Computed values

With r2SCAN, we obtain for InGaAlN3 [P3m1, no. 156] (-1% (11-20) biaxial strain) an average volume per atom of 12.3 Å³/atom.
Calculations on Ti3Pt5 [P4/mmm, no. 123] with EAM (force field) yield an average volume per atom of 16.2 Å³/atom. Experiment gives Ti3Pt5 (Ibam) a volume of 15.21 Å³/atom (diffraction).
With vdW-DF2, we obtain for W2STeSe2 [Cm, no. 8] an average volume per atom of 24.1 Å³/atom.
With SevenNet-0 (machine-learned potential), we obtain for ScIn2AlN4 [Cmmm, no. 65] an average volume per atom of 11.7 Å³/atom.
Calculations on NbPd6Ga [P4/mmm] with PBEsol yield an average volume per atom of 14.7 Å³/atom.
With PBEsol, we obtain for magnesite (MgCO3) [R-3c, no. 167] an average volume per atom of 9.3 Å³/atom. Experimentally, it has a volume of 9.30 Å³/atom (diffraction).
With PET-OMat-S (machine-learned potential), we obtain for BaSrMg2Ge2 [P4mm, no. 99] an average volume per atom of 28.2 Å³/atom.
With AM05, we obtain for CeCuGe [P63/mmc, no. 194] (-0.8% (0001) biaxial strain) an average volume per atom of 19.5 Å³/atom. When unstrained CeCuGe (P63/mmc) is measured, the volume is 21.15 Å³/atom (diffraction).
With r2SCAN+SOC, we obtain for TaAlB [Cmcm] an average volume per atom of 12.4 Å³/atom.
With PET-MAD-S 1.6 (machine-learned potential), we obtain for Hf2ZrTiN4 [P-6m2, no. 187] an average volume per atom of 11.1 Å³/atom.
Calculations on wolframite-type MgWO4 [P2/c, no. 13] (-0.8% (001) biaxial strain) with PBEsol yield an average volume per atom of 10.8 Å³/atom. As measured, unstrained MgWO4 (P2/c) has a volume of 11.00 Å³/atom (diffraction).
Calculations on Cu2MnSiS3Te [Cm, no. 8] with r2SCAN+rVV10 (remark: not the ground state) yield an average volume per atom of 20.0 Å³/atom.
With PBEsol, we obtain for Ta3NbRh4In2 [Amm2, no. 38] an average volume per atom of 16.6 Å³/atom.
With PBEsol, we obtain for Cs2CoS2F [P-3m1, no. 164] (under uniaxial strain of +2.25% in the [0001] direction) an average volume per atom of 21.4 Å³/atom.
With PBEsol, we obtain for CdZn5S5Se [P3m1, no. 156] an average volume per atom of 20.6 Å³/atom.
Calculations on KLiZnTe2 [P3m1] with SCAN0 yield an average volume per atom of 29.0 Å³/atom.
Calculations on Cs2FCl [R-3m] with HSE06 yield an average volume per atom of 34.9 Å³/atom.
With HSE06, we obtain for Fe4AsP3Te4 [P1, no. 1] an average volume per atom of 16.6 Å³/atom.
Calculations on ZnGe2O5 [C2/c, no. 15] with PBEsol yield an average volume per atom of 11.4 Å³/atom.
With r2SCAN, we obtain for InGa3As4 [Pm, no. 6] an average volume per atom of 24.1 Å³/atom.
Calculations on hcp Rh (external pressure of 8 GPa) with PET-OMAD-S (machine-learned potential) yield an average volume per atom of 13.1 Å³/atom. When Rh (Fm-3m) at ambient pressure is measured, the volume is 13.75 Å³/atom (diffraction).
With LDA, we obtain for AgAl [Pmmn, no. 59] an average volume per atom of 15.7 Å³/atom. When AgAl (R-3m) is measured, the volume is 17.18 Å³/atom (diffraction).
Calculations on LaYInGa [P4mm, no. 99] with r2SCAN yield an average volume per atom of 26.7 Å³/atom.
Calculations on WTi2Al [P42/mmc, no. 131] with r2SCAN+SOC yield an average volume per atom of 15.9 Å³/atom.